DFT results

formula	space group	case	observed	method	remark	result
Zr2O	P312, trigonal	-	-	r2SCAN	-	elongation of the equilibrium crystal shape 1; Wulff shape flatness 1.06; largest {hkl} Wulff area fraction 40 %; weighted surface energy of the Wulff shape 1.76 J/m^2; energy of formation of a 5 nm nanocrystal -1.733 eV per atom; equilibrium morphology sphericity 0.94
Cd2MgSe2S	Cmc21, orthorhombic	-	-	r2SCAN	-	B0 54 GPa
zinc-blende ZnSe	F-43m	neutral Se vacancy	-	r2SCAN	-	total magnetic moment difference (cell with one vacancy minus perfect cell) 0.00 μB
MgMn9Co8Al18	C2/m	-	-	r2SCAN	-	density 5.33 g/cm3; energy relative to competing phases 57 meV atom⁻¹; crystal binding energy relative to isolated atoms 4.05 eV per atom; N(EF) 0.42 per eV per atom
BiCu5Y12	Immm, orthorhombic	-	-	r2SCAN	-	magnetic moment per atom 0.1 μ_B/atom
strontium orthoplumbate	Pbam, orthorhombic	-	band gap 1.75 eV (orthorhombic Pbam, powder, 300 K, UV-Vis diffuse reflectance)	HSE06	-	calculated direct band gap 2.95 eV; density 6.81 g/cm3; energy relative to competing phases -36 meV atom⁻¹
TiZr3Ba4O12 (001)	I4mm, tetragonal	-	-	r2SCAN	-	surface energy per unit area 1.1 J/m^2
Pt5B2	C2/c, monoclinic	-	-	r²SCAN+rVV10	-	E_f -0.2 eV per atom
Ga3AgY3 (100)	C2/m, monoclinic	-	-	r2SCAN	-	surface energy per unit area 1.2 J/m^2
Co2FeMn	P4/mmm, tetragonal	-	-	r2SCAN	-	shear modulus G 124 GPa; E 310 GPa
ZnCd8Mg15Te8Se16	P1, triclinic	-	-	HSEsol	-	volume per atom 28 Å³ per atom
La4ZrN4	P-3m1	no spin	-	r2SCAN	-	calculated Eg 0.0 eV
B2 AuMg	Pm-3m, cubic	-	-	r2SCAN	-	mean energy for a set of vacant lattice sites 0.81 eV
magnesium hafnate (11-20)	R3c, rhombohedral	-	-	r²SCAN+rVV10	about 0.4 eV less on a face of like energy	semilocal EA 1.82 eV; E_vac − E_VBM (semilocal DFT) 7.70 eV
Ag6KSe4	I4/mmm, tetragonal	neutral vacant silver site (VAg)	-	r2SCAN	-	total magnetic moment difference (cell with one vacancy minus perfect cell) 0.00 μB
Cu2ZnGeTe3S	Cm	(10-1) surface	-	r2SCAN	-	surface energy per unit area 0.4 J/m^2
CuGePSe	Pmm2, orthorhombic	no spin	-	r2SCAN	-	density 5.00 g/cm3; N(EF) 0.117 per eV per atom
Ga8InFe3Sc3	Pm-3m, cubic	-	-	r2SCAN	-	volume per atom 16 Å³ per atom
Rh4Si5	P21/m, monoclinic	-	density 7.32 g/cm³ (Rh4Si5 type)	revTPSS	-	density 7.30 g/cm3; N(EF) 0.14 per eV per atom
Mg2BiO4	P2221, orthorhombic	-	-	r2SCAN	-	B0 121 GPa
MoY2O6	P212121, orthorhombic	-	-	r2SCAN	-	B0 136 GPa
In8AgLa2 (001)	P4/mmm, tetragonal	-	-	r2SCAN	-	surface energy per unit area 0.8 J/m^2
zinc metagermanate ilmenite	-	-	-	derived from a search for surface states (r²SCAN)	-	semilocal Eg(surface)/Eg(bulk) 100 %
kesterite ZnAg2GeS4 (121)	I-4, tetragonal	-	-	r2SCAN	-	surface energy per unit area 0.5 J/m^2